Calculated properties

Task: estimate the GLLB-SC result for Cs₂PtC₂ [P3̄m1, No. 164] (biaxial ε_∥ = -2.25%, (101̄0) plane).
Answer: mean electron mass 0.35 m_e

Q: What does PBEsol give for ScGaN2 [P3m1]?
A: The hole mass (harmonic mean over directions) is 2.552 m_e.

Task: estimate the HSE06 result for tetragonal perovskite BaTiO₃ (uniaxial strain ε = -0.8% along [001]).
Answer: theoretical band gap 3.22 eV
In the lab, unstrained BaTiO3 (perovskite, P4mm) shows a band gap of 3.3 eV (approximate).

Q: What does HSE06@PBE give for Zn2HfSiO6 [P21/c]?
A: The theoretical smallest direct gap is 5.233 eV.

Q: What does PET-OMAD-S (machine-learned potential) give for ScInGaN₃ [P3̄m1, No. 164]?
A: The lowest optical phonon at the zone centre (negative if imaginary) is 71.80 cm⁻¹.

Q: What does PBEsol give for AgCrS2 [R3m] (+2% biaxial strain in the (0001) plane)?
A: The lattice constant a is 3.545 Å, the lattice constant c is 19.69 Å, the density is 5.207 g/cm³, the mean distance to the nearest neighbour is 2.388 Å, the shortest distance from Cr to its first shell of neighbours is 2.372 Å and the longest distance from Cr to its first shell of neighbours is 2.427 Å.
As measured, unstrained AgCrS2 (trigonal layered R3m) has a = 3.499, c = 20.549 Å (ceramic, 300 K, powder XRD).

Q: What does LDA give for RbFeCl₄ [P4/mmm, No. 123] (remark: doubtful: it includes the strain energy of another functional's geometry)?
A: The energy of formation is -1.31 eV/atom.

Task: estimate the revPBE+D3 result for Sr₂CaO₃ [P3̄m1, No. 164].
Answer: elastic constant C13 52.64 GPa, elastic constant C33 170.9 GPa, elastic constant C44 68.64 GPa, Poisson's ratio (Hill average) 0.220, longitudinal speed of sound in a polycrystal 6.231 km/s and transverse speed of sound in a polycrystal 3.732 km/s